Simulation summary

[HSE (32% exact exchange)] C-doped Al22Ga26N48 under +1% strain: energy above the strain-free binary end members = 7 meV per cation
[r2SCAN+rVV10] CaPdBi [F-43m, #216]: formation energy from the elements = -0.77 eV atom⁻¹
[DFT-r2SCAN] Na7O2Cl3 [Immm]: formation energy from the elements = -1.62 eV atom⁻¹
[DFT-r2SCAN] MgZnS2 [I-42d, #122]: magnetization M = 0.00 μB/atom
[DFT-r2SCAN] bismuth phosphate [Cmcm, #63]: cell volume per atom = 14.3 A^3/atom; vs measured: BiPO4 (P21/m): volume = 13.44 Å³/atom (diffraction)
[DFT-r2SCAN] AuTl [P4/nmm, #129]: magnetization M = 0.00 μB/atom
[our DFT code (PBEsol)] Si: silicon with 2 Si added, structure 943310: E − E_start = -1.71 eV
[r2SCAN+rVV10] Tc2H [P-3m1]: D_calc = 10.89 g/cm3, E_coh per atom = 5.32 eV atom⁻¹, DOS at the Fermi level = 0.51 per eV per atom
[DFT-r2SCAN] V2Au6AlC [P2/m, #10]: D_calc = 14.38 g/cm3, decomposition energy ΔEd (compound minus competing phases) = 35 meV atom⁻¹, E_coh per atom = 4.37 eV atom⁻¹, DOS at the Fermi level = 0.45 per eV per atom
[r2SCAN+rVV10] NiSi2 [Fm-3m], (311) surface, no spin: E_vac − EF = 5.03 eV; vs measured: NiSi2 (Fm-3m): work function = 5.03 eV
[our DFT code (PBEsol)] HfO2: polar orthorhombic HfO2 with 1 Si added, and 1 Hf and 2 O removed, in charge state +2, structure 2f8495: E − E_start = -0.37 eV
[r2SCAN+rVV10] RhSbS [P213], (110) surface: specific surface energy = 1.61 J/m^2
[DFT-r2SCAN] Pd3Ga4 [R-3m]: D_calc = 9.01 g/cm3, E_coh per atom = 3.90 eV atom⁻¹, DOS at the Fermi level = 0.396 per eV per atom
[r2SCAN+rVV10] Li2SnF6 [P-31m]: cell volume per atom = 10.5 A^3/atom
[DFT-r2SCAN] La2ScRh3 [Immm]: cell volume per atom = 21.4 A^3/atom
[r2SCAN+rVV10] lithium yttrium iodide [P31m, #157]: formation energy from the elements = -1.41 eV atom⁻¹
[DFT-r2SCAN] K2MgCl4 [I4/mmm]: EST (hole) = 1.10 eV, STH level depth = 3.02 eV
[our DFT code (r2SCAN)] 4H-SiC with aluminum and arsenic doping concentrations of 10^18.4 and 10^20 cm⁻³, respectively, annealed at 2050 °C after growth at 2050 °C with an anion share of 1 and a hydrogen pressure of 10^−1 bar (remark: hydrogen from H2 or its compound with the anion, whichever gives it the lower chemical potential; an upper limit): log₁₀(p/cm⁻³) = 0.0000
[DFT-PBEsol] 2 µm layer of doped (1 × 10¹⁵/cm³) Ga2AsP: energy relative to the phase-separated binaries = 8.4 meV atom⁻¹
[HSE06 defect energies with mass action] niobium-doped WSe2 containing 40 mol% MoSe2, with a dopant concentration of 10^20.6 cm⁻³, grown at 1100 °C and anion share 0.65: log₁₀(p/cm⁻³) = 20.60, dopant supersaturation = -0.266 eV
[DFT-r2SCAN] Cs2Pt3CdTl4 [R-3m]: formation energy from the elements = -0.29 eV atom⁻¹
[a calculation of Ce³⁺'s light (PBEsol ΔSCF and a learned potential's force constants)] strontium pyrophosphate [C2/c, #15]: width of each of the two Ce³⁺ emission bands at 300 K = 231 meV
[DFT-r2SCAN] SmRh6As4 [P-6m2, #187]: cell volume per atom = 15.7 A^3/atom
[VASP (PBE)] TiN/HfO2(1.8 nm)/SiO2(0.74 nm) MOS structure whose oxygen plane contains 1 N: gate threshold voltage = -0.325 V, channel sheet density Ns = 16.2 10¹²/cm², Φm,eff = 3.88 eV